Computed values

TiTaCo4Pt2 (Pmm2, #25); EAM (force field); shear modulus (Hill average) 63.18 GPa; Young's modulus (Hill average) 171.5 GPa; Poisson's ratio (Hill average) 0.357; longitudinal speed of sound in a polycrystal 4.660 km/s; transverse speed of sound in a polycrystal 2.195 km/s; elastic Debye temperature 308.7 K
YSc2InN (P4/mmm), +3% biaxial strain in the (100) plane; r2SCAN; density of states within about 0.2 eV of the Fermi level 0.532 states/eV per atom; energy relative to the unstrained cell 21.68 meV/atom; mean in-plane stress, positive in tension 5.717 GPa
ordered LaNiSn0.5Si0.5As (P4mm, #99); HSE06; lowest optical phonon at the zone centre (negative if imaginary) 38.19 cm⁻¹
Ru2PtAl3 (P4/mmm), at 10 GPa; PBEsol+DMFT; largest lasting moment of a d shell in the paramagnet 0.062 μB; largest instantaneous moment of a d shell 1.339 μB; mass enhancement of the quasiparticles 1.088
LaInTeSe (R3m, #160); PBEsol+SOC; hole mass (harmonic mean over directions) 0.227 m_e
Y2S2Te (P-3m1, #164); HSE06; electron effective mass 0.58 m_e
α-titanium, -0.5% biaxial strain in the (11-20) plane; PET-OMat-S (machine-learned potential); volume 17 Å³/atom [experiment: unstrained Ti (P63/mmc): volume = 17.64 Å³/atom (diffraction)]
Sr3RuO6 (R-3, #148); r2SCAN; lattice constant a 9.832 Å; lattice constant c 11.36 Å; density 4.819 g/cm³; mean distance to the nearest neighbour 2.096 Å
Sc3As2Te (P63/mmc, #194); PET-OMat-S (machine-learned potential); shear modulus (Hill average) 47.66 GPa; Young's modulus (Hill average) 118.0 GPa; elastic constant C11 131.1 GPa; elastic constant C12 43.31 GPa; elastic constant C13 51.76 GPa; elastic constant C33 120.9 GPa
CoCuInSb (P2/m, #10); WC; density of states within about 0.2 eV of the Fermi level 0.546 states/eV per atom
Hf2Co2Au (P4/mbm); PET-OMat-S (machine-learned potential) (remark: without LO-TO splitting); highest zone-center phonon 232 cm-1
MnFePtNi (Pmmm, #47); BLYP; density of states within about 0.4 eV of the Fermi level 0.867 states/eV per atom; largest spin moment on one atom 3.214 μB
PbBiTe3 (P21/m, #11), on the lattice of GeBiTe3; HSE06; computed band gap 0.0 eV
Ta2NbN3 (P-6, #174), -1.5% biaxial strain in the (0001) plane; PET-OMat-S (machine-learned potential); volume 11 Å³/atom
manganese(II) telluride (P63/mmc, #194); HSE06; magnetic moment 0.0 μB/atom
ZrV6Mn2 (C2/m, #12); PBEsol (remark: without LO-TO splitting); highest zone-center phonon 304 cm-1
C4H6N2Te2Ge (Pmmn, #59), at 2 GPa; rVV10 (remark: doubtful: the cell isn't fully relaxed); computed band gap 1.9 eV
Ba4NiSbO8 (Cmmm, #65); PBEsol; volume 15 Å³/atom
ordered Al0.75Ga0.25O (C2, #5), +1% biaxial strain in the (001) plane; PBEsol; onset of strong absorption (10 per μm) 2.593 eV; reflectance at 589 nm 17.47 %; refractive index at 589 nm 2.436; extinction coefficient at 589 nm 0.000; refractive index at 193 nm 2.092; extinction coefficient at 193 nm 0.854
NbW8 (I4/mmm, #139), +3% biaxial strain in the (001) plane; PBEsol; volume 16 Å³/atom
PdAu3Ga6 (P3m1, #156); PET-OMAD-S (machine-learned potential); volume 18 Å³/atom
Hf3Co8Cu (R3m, #160); MACE-MPA-0 (machine-learned potential); bulk modulus 176 GPa
Cd7STe6 (R3m, #160); Stillinger-Weber (force field); shear modulus (Hill average) 21.66 GPa; Young's modulus (Hill average) 55.99 GPa; elastic constant C11 76.01 GPa; elastic constant C12 30.83 GPa; elastic constant C13 27.90 GPa; elastic constant C33 79.34 GPa
Ba2SrTi3O9 (Cm, #8); PBEsol; formation energy -3.3 eV/atom
Ag5Tl3 (C2/m, #12), on the lattice of Ag5Al3; r2SCAN; density of states within about 0.2 eV of the Fermi level 0.243 states/eV per atom
MoWGe4 (F222); PBEsol; formation energy 0.0 eV/atom
YSc2AlN4 (Pmmm, #47); optB88-vdW; formation energy -1.9 eV/atom
strontium nitride hydride (Fd-3m, #227); r2SCAN; electron effective mass 0.72 m_e
Ni2CoCuSn4 (P-3m1), on the lattice of Ni2AuCuSn4; HSE06; density of states within about 0.2 eV of the Fermi level 0.448 states/eV per atom
Y6SiGe5 (C2, #5), on the lattice of Zr6SiGe5; GAM; density of states within about 0.4 eV of the Fermi level 0.610 states/eV per atom
ordered GaAs0.375Sb0.625 (P3m1, #156); PBEsol; volume 26 Å³/atom
cadmium diarsenide (I4122, #98), +1.6% biaxial strain in the (100) plane; HSE06; lattice constant c 4.777 Å; density 5.642 g/cm³; mean distance to the nearest neighbour 2.535 Å; shortest distance from As to its first shell of neighbours 2.435 Å; longest distance from As to its first shell of neighbours 2.748 Å; strain normal to the (100) plane -2.034 % [experiment: unstrained CdAs2 (I4122): a = 7.95, c = 4.67 Å (powder, X-ray diffraction); unstrained CdAs2 (tetragonal, I4122): density = 5.64 g/cm³]